HfTiC2 (P4/mmm)
functional: r2SCAN
unit cell dimension a: 3.187 Å
unit cell dimension c: 4.492 Å

NbHfTe4 (P-6m2)
functional: rev-vdW-DF2
unit cell dimension a: 3.777 Å
unit cell dimension c: 13.86 Å

Pt3TeS3Se2 (Cm)
functional: PBE+D3(BJ)
unit cell dimension a: 11.45 Å
b lattice parameter: 3.730 Å
unit cell dimension c: 8.006 Å

monoclinic SnSi$_{5}$Ge$_{6}$ (Pm, no. 6)
functional: PBE
unit cell dimension a: 6.988 Å
b lattice parameter: 4.039 Å
unit cell dimension c: 9.884 Å

rhombohedral ScAlCl$_{6}$ (R-3, no. 148)
functional: PBE
unit cell dimension a: 6.231 Å
unit cell dimension c: 16.65 Å

rhombohedral CdSnTe$_{3}$ (R3m, no. 160), $\mathrm{Sb_{Sn}}$ center, substitution level 1/7
functional: PBE
unit cell dimension a: 4.388 Å
unit cell dimension c: 27.81 Å
mean distance between the dopant and its 6 nearest neighbours: 3.122 Å
change in average atomic volume: 0.096 %

PdNiSi2 (Pmc21)
functional: PBEsol
unit cell dimension a: 3.368 Å
b lattice parameter: 5.845 Å
unit cell dimension c: 5.351 Å
density: 6.976 g cm⁻³
average nearest-neighbor distance: 2.327 Å
minimum interatomic distance: 2.303 Å

beta-yttrium disilicate (C2/m, no. 12)
functional: PBEsol
unit cell dimension a: 6.858 Å
b lattice parameter: 8.966 Å
unit cell dimension c: 4.737 Å
experiment: a = 6.873, b = 8.97, c = 4.718 Å (298 K, on the paper's own axes)

trigonal In$_{2}$AlSb$_{3}$ (P3m1, no. 156)
functional: LDA
unit cell dimension a: 4.479 Å
unit cell dimension c: 10.94 Å

2H-molybdenum ditelluride (P6$_{3}$/mmc, no. 194), $\mathrm{Fe_{Mo}}$ center, 1-in-8 doping, with +2% equibiaxial strain parallel to (0001)
functional: rev-vdW-DF2
unit cell dimension a: 3.604 Å
unit cell dimension c: 13.78 Å
mean distance between the dopant and its 6 nearest neighbours: 2.643 Å
change in average atomic volume: -0.858 %

trigonal Ga$_{3}$Al$_{3}$N$_{5}$P (P3m1, no. 156), $\mathrm{Ge_{Ga}}$ center (site 2 of 3), substitution level 1/9
functional: PBE
unit cell dimension a: 3.274 Å
unit cell dimension c: 16.26 Å
mean distance between the dopant and its 4 nearest neighbours: 1.941 Å
change in average atomic volume: 0.898 %

Ge3SiO8 (Immm)
functional: PBE
unit cell dimension a: 5.710 Å
b lattice parameter: 6.244 Å
unit cell dimension c: 6.267 Å

Hf6CN3 (Pm), Zr substituting for Hf (site 1 of 6), 8.33% Zr
functional: r2SCAN
unit cell dimension a: 5.582 Å
b lattice parameter: 3.224 Å
unit cell dimension c: 8.021 Å
mean distance between the dopant and its 3 nearest neighbours: 2.320 Å
change in average atomic volume: 0.462 %

trigonal ordered W$_{0.75}$Mo$_{0.25}$Se$_{1.5}$Te$_{0.5}$ (P3m1, no. 156)
functional: PBE+D3(BJ)
unit cell dimension a: 3.334 Å
unit cell dimension c: 26.02 Å

Mg2ZnO3 (Immm), Ga substituting for Zn, 1 in 5
functional: PBE
unit cell dimension a: 3.048 Å
b lattice parameter: 4.294 Å
unit cell dimension c: 9.132 Å
mean distance between the dopant and its 6 nearest neighbours: 2.136 Å
change in average atomic volume: 1.751 %

A15 Zr$_{3}$Sn, $\mathrm{Ge_{Sn}}$ center, substitution level 1/8
functional: r2SCAN
unit cell dimension a: 5.616 Å
mean distance between the dopant and its 12 nearest neighbours: 3.076 Å
change in average atomic volume: -1.015 %

Ru4Pb4O13 (I-4m2)
functional: PBEsol
unit cell dimension a: 7.214 Å
unit cell dimension c: 10.20 Å

monoclinic GaAl$_{2}$N$_{3}$ (Cm, no. 8)
functional: PBE
unit cell dimension a: 16.40 Å
b lattice parameter: 3.157 Å
unit cell dimension c: 5.102 Å

monoclinic Ca$_{3}$Ga$_{8}$ (C2/m, no. 12), $\mathrm{Pb_{Ga}}$ center (site 2 of 4), substitution level 1/24
functional: PBEsol
unit cell dimension a: 6.050 Å
b lattice parameter: 25.52 Å
unit cell dimension c: 4.252 Å
mean distance between the dopant and its 3 nearest neighbours: 2.650 Å
change in average atomic volume: 2.370 %

Ge3Si3N8 (R3)
functional: PBEsol
unit cell dimension a: 9.409 Å
unit cell dimension c: 5.777 Å

orthorhombic Li$_{2}$Ga (Cmcm, no. 63), $\mathrm{Zn_{Ga}}$ center, substitution level 1/12
functional: PBEsol
unit cell dimension a: 4.505 Å
b lattice parameter: 9.425 Å
unit cell dimension c: 4.327 Å
mean distance between the dopant and its 14 nearest neighbours: 2.892 Å
change in average atomic volume: -0.012 %

monoclinic Hf$_{2}$ZrS$_{4}$Se$_{2}$ (C2/m, no. 12)
functional: PBE+D3(BJ)
unit cell dimension a: 13.42 Å
b lattice parameter: 3.651 Å
unit cell dimension c: 8.577 Å

CdHg3Se4 (P-42m), under -0.5% of biaxial strain in the (001) plane
functional: PBEsol
unit cell dimension a: 6.102 Å
unit cell dimension c: 6.178 Å

tetragonal ordered AlAs$_{0.8}$Sb$_{0.2}$ (I-4m2, no. 119)
functional: PBEsol
unit cell dimension a: 4.091 Å
unit cell dimension c: 28.82 Å
density: 3.830 g cm⁻³
average nearest-neighbor distance: 2.489 Å
minimum interatomic distance: 2.474 Å